crystal, space group, system, functional, remark, result, measured
magnesium zinc selenide MgZnSe2, "P3m1, No. 156", -, PET-OMAD-S+D3(BJ) (machine-learned potential), without LO-TO splitting, top zone-centre optical mode 303 cm⁻¹, -
Au3Ag3Sn2 intermetallic, "Pm, No. 6", -, PET-OMat-S (machine-learned potential), -, softest optical mode frequency at q = 0 (negative if unstable) 36.60 cm⁻¹, -
tungsten molybdenum nitride WMoN2, "Pmma, No. 51", -, r2SCAN, -, V/N 10 Å3/atom, -
tin carbide SnC, "P6_3mc, No. 186", -, WC, -, harmonic average of the effective mass of holes over crystal directions 0.208 m₀, -
Al2AsP, R3m, -, PBE, without LO-TO splitting, top zone-centre optical mode 408 cm⁻¹, -
LiInNCl, "R3m, No. 160", -, PBE+D3(BJ), -, V/N 15 Å3/atom, -
InScNP, P3m1, -, PBE, -, bulk modulus B 87 GPa, -
CaHf2O5, Cmcm, -, LDA, -, formation energy -3.8 eV per atom, -
Al2B4N3As3, "Amm2, No. 38", -, HSEsol, -, calculated band gap 1.1 eV, -
Ge5HfN8, "Pm, No. 6", -, PET-OMat-S (machine-learned potential), -, bulk modulus B 150 GPa, -
tantalum niobium carbide Ta5NbC6, "P-6, No. 174", -, SevenNet-0 (machine-learned potential), -, VRH shear modulus G 81.96 GPa; Young's modulus (Voigt–Reuss–Hill average) 225.7 GPa; C11 385.2 GPa; C12 269.1 GPa; C13 236.4 GPa; C33 507.9 GPa, -
zinc tin oxide ZnSnO2, "P4mm, No. 99", -, rev-vdW-DF2, -, lattice parameter a 3.882 Å; c 4.577 Å; ρ 5.202 g/cm3; mean nearest-neighbour distance 2.072 Å; shortest bond length from Zn to its first coordination sphere 2.017 Å; maximum first-shell bond length around zinc 2.017 Å, -
chalcopyrite MgSiN2, I-42d, +1% uniaxial strain along [110], HSE06@PBE, -, calculated E_g^dir 4.965 eV, "MgSiN2 (Pna21): smallest direct gap 6.35 eV (film, optical transmittance)"
AuGaPAs, "Pm, No. 6", -, PBE, -, ρ 6.867 g/cm3; mean nearest-neighbour distance 2.399 Å; lattice parameter a 6.010 Å; length of lattice vector b 3.891 Å; c 11.56 Å; conventional-cell β 90.35 deg, -
molybdenum sulfide MoS2, -, "2D sheet, in-plane ε_xx = ε_yy = +2.4%", PBE, -, EA 4.7 eV, -
beta-Ta, P42/mnm, -, PET-OMAD-S (machine-learned potential), -, V/N 18 Å3/atom, "Ta (P-421m): volume 18.44 Å³/atom (295 K, diffraction)"
ZrVCSn, "P3m1, No. 156", -, LDA, -, "near-Fermi-level density of states (DOS, window half-width ≈ 0.2 eV) 1.149 states/eV per atom; ⟨v_F⟩ 1.998 10⁵ m/s", -
BaAg2Ga intermetallic, "R-3m, No. 166", "(0001) in-plane biaxial strain of +1.5%, no out-of-plane cell relaxation", PBE+D4, -, calculated band gap 0.0 eV, -
indium gallium aluminum oxide InGaAl2O6, "R3, No. 146", -1.5% strain applied along the [11-20] axis, PBEsol, doubtful, harmonic average of the effective mass of holes over crystal directions 1.610 m₀, -
BN, -, "2D sheet, in-plane ε_xx = ε_yy = +2%", r2SCAN, -, IP 6.1 eV, -
magnesium zinc oxide Mg2ZnO3, "P3m1, No. 156", "P3m1 ordered phase, 33% dissimilar pairs", LDA, -, formation energy -2.6 eV per atom, -
GeCO4, "P2_1, No. 4", -, PBE+D3, -, formation energy -1.2 eV per atom, -
Sn2GeSi, "R3m, No. 160", "[11-20] axis strained by +2.4%, remaining dimensions unchanged", PET-MAD-S 1.6 (machine-learned potential), -, elastic strain energy 3.611 meV/atom; uniaxial stress σ (positive in tension) 1.720 GPa, -
zirconium titanium silicide ZrTi3Si8, "C222, No. 21", +1.5% biaxial strain parallel to (001), PBE, -, V/N 15 Å3/atom, -
titanium vanadium silicide Ti3VSi4, "Pmmm, No. 47", -3% biaxial strain parallel to (010), optB86b-vdW, -, calculated band gap 0.0 eV, -
Cr2O3, R-3c, "+2.25% uniaxial strain along [11-20], other dimensions held", PBEsol, doubtful, harmonic average of the effective mass of holes over crystal directions 2.610 m₀, -
beryllium niobium scandium silicide Be2NbScSi2, "P-3m1, No. 164", at 4 GPa, PBE, -, "near-Fermi-level density of states (DOS, window half-width ≈ 0.2 eV) 0.180 states/eV per atom", -
NiSc, Pm-3m, -1.5% biaxial strain in the (001) plane, MACE-MPA-0 (machine-learned potential), -, elastic strain energy 4.484 meV/atom; avg. in-plane stress (+ = tension) -2.992 GPa, -
AgBSi, "P6_3/mmc, No. 194", -, PBE, -, "near-Fermi-level density of states (DOS, window half-width ≈ 0.2 eV) 0.144 states/eV per atom", -
wurtzite GaP, P63mc, -, LDA, without LO-TO splitting, top zone-centre optical mode 376 cm⁻¹, GaP (F-43m): highest zone-centre phonon 364.8 cm⁻¹ (far-infrared ellipsometry)
iridium telluride IrTe2, "P-3m1, No. 164", +0.75% biaxial strain parallel to (11-20), PBE+D3(BJ), -, "near-Fermi-level density of states (DOS, window half-width ≈ 0.2 eV) 0.573 states/eV per atom; ⟨v_F⟩ 5.933 10⁵ m/s; elastic strain energy 0.832 meV/atom; avg. in-plane stress (+ = tension) 0.743 GPa", -
SnO2, Fd-3m, -, PBE, -, calculated band gap 1.4 eV, SnO2 (tetragonal): band gap 3.6 eV (bulk value)